Calculated properties

InSb2O6 (P-31m), (0001) surface by r2SCAN+rVV10 -> work function 4.76 eV
GeAs2Te4 (C2/m) by HSE06 hybrid DFT -> computed band gap 0.51 eV
Na2Sn2S3 (Cm) by r2SCAN meta-GGA -> volumetric mass density 3.46 g/cm^3, energy relative to the most stable decomposition products -3 meV per atom, cohesive energy E$_c$ 3.39 eV atom⁻¹
Cs2RbFeF6 (Fm-3m) by r2SCAN+U (remark: the magnetic order is undecided) -> magnetic moment 0.00 μ_B/atom
Y$_3$Sb$_5$O$_{12}$ (I$\bar{4}$3m) by r2SCAN meta-GGA -> formation energy -2.41 eV atom⁻¹
hafnium silicon telluride (I4/mmm) by r2SCAN+D4 -> mean atomic volume 22.8 Å^3/atom; vs expt.: HfSiTe (P4/nmm): volume = 21.84 Å³/atom (diffraction)
Cu2HgSiTe3S (Cm) by AMSET without the carriers' screening of phonons (r2SCAN's bands fitted to HSE06's, with spin-orbit coupling) -> ratio of POP to total scattering rate for holes in the pristine crystal at T = 300 K 95 %, AMSET p-type PF_best/PF_worst at 300 K and the optimal doping for the best axis 5.0, peak thermoelectric power factor (PF) for holes along the most favorable axis calculated with AMSET at 300 K 11.5 μW/(cm K²), p-type conductivity at p = 10¹⁹ cm⁻³ and 300 K (AMSET) 165 S/cm, AMSET carrier mobility at a p-type doping level of 10¹⁹ cm⁻³ and T = 300 K 103 cm2/V·s
BaCu2O4 (Fmmm), temperature: 300 by r2SCAN+U -> largest principal value of the r2SCAN+U BTE lattice thermal conductivity tensor at 300 K 31.87 W m⁻¹ K⁻¹, average lattice thermal conductivity of the isotopically pure crystal at 300 K (BTE, r2SCAN+U) 14.20 W m⁻¹ K⁻¹, four-phonon contribution to the total scattering rate of heat-carrying phonons at 300 K (BTE, r2SCAN+U) 10.8 %, phonon mean free path at 50% cumulative lattice thermal conductivity at 300 K (BTE, r2SCAN+U) 17.7 nm, BTE-calculated LTC along the a axis at 300 K using r2SCAN+U 31.87 W m⁻¹ K⁻¹, r2SCAN+U phonon thermal conductivity in the b direction at 300 K from the Boltzmann transport equation 4.05 W m⁻¹ K⁻¹
W$_3$Hf (Immm) by r2SCAN meta-GGA -> magnetic moment 0.00 μ_B/atom
ZnGa2SiAs4 (I-42m) by r2SCANh -> mean atomic volume 22.0 Å^3/atom
PtHfO4 (Cmmm) by r2SCAN meta-GGA -> G-modulus 93 GPa, Young's modulus E 248 GPa
T′-lanthanum copper oxide (I4/mmm), start: r²SCAN by spin-polarised G0W0 from r2SCAN -> lowest empty d level relative to the conduction band minimum (G0W0 on top of r²SCAN) 0.00 eV
half-Heusler CoZrAs, temperature: 300 by r2SCAN meta-GGA -> κ$_L$ along the highest-κ direction at 300 K (r2SCAN, BTE) 23.39 W m⁻¹ K⁻¹, average lattice thermal conductivity κ$_L$ at 300 K without isotope scattering (Boltzmann transport equation, r2SCAN) 24.31 W m⁻¹ K⁻¹, four-phonon scattering rate of heat-carrying phonons normalized to their total rate at 300 K (Boltzmann equation, r2SCAN functional) 8.0 %, phonon mean free path at 50% cumulative lattice thermal conductivity at 300 K (BTE, r2SCAN) 39.8 nm, lattice thermal conductivity along the a axis at 300 K from the Boltzmann transport equation with r2SCAN 23.39 W m⁻¹ K⁻¹, κ$_{lat}$,b (300 K, BTE, r2SCAN) 23.39 W m⁻¹ K⁻¹
CuNiF6 (P-1) by r2SCAN+U -> magnetic moment 0.12 μ_B/atom
Hf$_2$InRbN$_4$ (R$\bar{3}$m), temperature: 300, mass of: Rb, mass: 39.1 by Boltzmann equation in PET-MAD, on a structure that the potential relaxed and DFT didn't, with Rb's mass set to 39.1 -> off-diagonal share of the phonon thermal conductivity at 300 K (BTE, machine-learned force field, mass of one atomic species changed) 2.42 %, four-phonon scattering fraction for heat-carrying phonons at 300 K (BTE, MLIP, one element's mass changed) 8.4 %, phonon MFP at 50% κ$_L$ accumulation at 300 K from the MLIP-based BTE with the atomic mass of one element modified 22.3 nm, κ$_L$ along a at 300 K (MLIP + BTE, one element's mass changed) 15.04 W m⁻¹ K⁻¹, MLIP-based phonon thermal conductivity in the b direction at 300 K from Boltzmann transport theory with one element's mass artificially altered 15.04 W m⁻¹ K⁻¹, c-axis lattice thermal conductivity κ$_l$ at T = 300 K from Boltzmann transport with a machine-learning force field (MLFF) and a modified mass for one atomic species 4.13 W m⁻¹ K⁻¹
Al$_3$MgSiAs$_5$ (C222$_1$), temperature: 300 by r2SCAN meta-GGA -> c-axis phonon thermal conductivity κ$_{ph}$ at T = 300 K (Boltzmann transport equation, r²SCAN meta-GGA) 35.81 W m⁻¹ K⁻¹